When Pb5Zr3Sn2O15 in R3m is calculated with PBE, the volume is 14.8 Å³ per atom. When Zr2Nb3C2N3 in R3m, No. 160 is calculated with vdW-DF2, the volume is 12.4 Å³ per atom. We ran PBEsol on Fe5CoNi4 in P2/m, No. 10 and found that its volume is 10.7 Å³ per atom. We ran r2SCAN+rVV10 on B2NP in P-6m2, No. 187 and found that its volume is 12.3 Å³ per atom. We ran PET-OMat-S (machine-learned potential) on awaruite (FeNi3) and found that its volume is 11.0 Å³ per atom. In experiments on it, the volume is 11.14 Å³/atom (diffraction). We ran PBEsol on AlNbO4 in Pbcn, No. 60 (+2.4% (001) biaxial strain) and found that its volume is 10.3 Å³ per atom. We ran PET-MAD-S 1.6 (machine-learned potential) on CsSnBr2I in Amm2, No. 38 and found that its volume is 42.2 Å³ per atom. When ZrTa3Nb4N8 in P3m1, No. 156 (-0.75% (0001) biaxial strain) is calculated with PET-OMAD-S (machine-learned potential), the volume is 10.5 Å³ per atom. When delafossite CuGaO2 in R-3m is calculated with PBEsol, the volume is 10.9 Å³ per atom. Measurements on it find a volume of 11.32 Å³/atom (diffraction). When AgCu2Pb in F-43m, No. 216 is calculated with LDA, the volume is 16.0 Å³ per atom. When EuSrNF in R3m, No. 160 is calculated with SevenNet-0 (machine-learned potential), the volume is 18.5 Å³ per atom. When Ir (at 20 gigapascals) is calculated with PBE, the volume is 13.7 Å³ per atom. Measurements on Ir (Fm-3m) at ambient pressure find a volume of 14.15 Å³/atom (diffraction). We ran r2SCAN on Sc2NbSbO8 in Cm and found that its volume is 13.7 Å³ per atom. When PdRuFe4 in Cmme (-1.2% biaxial strain in the (001) plane) is calculated with PBE, the volume is 12.8 Å³ per atom. We ran MACE-MPA-0+D3(BJ) (machine-learned potential) on NbPO5 in P4/nmm (started as P4/n) and found that its volume is 12.5 Å³ per atom. When NbPO5 (P4/n) is measured, the volume is 11.97 Å³/atom (298 K, diffraction). When SnZn3Te4 in P4/mmm (at 2 GPa) is calculated with r2SCAN, the volume is 24.8 Å³ per atom. When Cu2SSe in P-6m2 is calculated with MACE-MPA-0 (machine-learned potential) (remark: doubtful: it relaxed to a cell whose proportions differ from the given one's by over 8%), the volume is 16.0 Å³ per atom. When KYS2 in R-3m, No. 166 (uniaxial strain ε = +1.5% along [11-20]) is calculated with PBEsol, the volume is 25.2 Å³ per atom. In the lab, unstrained KYS2 (R-3m) shows a volume of 25.54 Å³/atom (293 K, diffraction). When Ti3NiSi4 in Pm, No. 6 (uniaxial strain ε = -1.5% along [001]) is calculated with PBE, the volume is 14.2 Å³ per atom. When WSSe in R3m, No. 160 (-0.75% (0001) biaxial strain) is calculated with SevenNet-l3i5+D3(BJ) (machine-learned potential), the volume is 18.0 Å³ per atom. We ran PET-OMat-S (machine-learned potential) on Ga4Sb3As in Cm, No. 8 and found that its volume is 28.5 Å³ per atom. When Ba2CoTaO6 in P4/mmm, No. 123 is calculated with SevenNet-l3i5 (machine-learned potential), the volume is 13.8 Å³ per atom. We ran PET-OMat-S (machine-learned potential) on MnCoNi6 in R-3m, No. 166 (at 4 gigapascals) and found that its volume is 10.9 Å³ per atom. We ran PBEsol on Li2AuNbO4 in P-6m2 and found that its volume is 13.4 Å³ per atom. We ran PET-OMat-S (machine-learned potential) on Ta3Mn3Sb2 in Pmm2, No. 25 and found that its volume is 16.8 Å³ per atom. When Cr4MoN5 in P-6m2, No. 187 is calculated with PBEsol, the volume is 8.3 Å³ per atom. When GeO2 in C2/c, No. 15 is calculated with PBE, the volume is 16.6 Å³ per atom. Measurements on GeO2 (P42/mnm) find a volume of 9.20 Å³/atom (diffraction). We ran PET-OMat-S (machine-learned potential) on Si2GeN4 in P1, No. 1 (uniaxial strain ε = -0.5% along [010]) and found that its volume is 11.3 Å³ per atom. We ran PET-OMat-S (machine-learned potential) on ThRu2Ge2 in I4/mmm, No. 139 (uniaxial strain ε = +0.8% along [110]) and found that its volume is 18.6 Å³ per atom. We ran PET-OMAD-S (machine-learned potential) on Sc2InGaN4 in Pmmm, No. 47 and found that its volume is 11.1 Å³ per atom. We ran AM05 on cubic perovskite PbHfO3 and found that its volume is 14.0 Å³ per atom. In experiments on PbHfO3 (Pbam), the volume is 14.10 Å³/atom (100 K, diffraction). When Hf2ZrTi2N5 in Imm2, No. 44 (+1% (001) biaxial strain) is calculated with PET-OMAD-S (machine-learned potential), the volume is 10.8 Å³ per atom.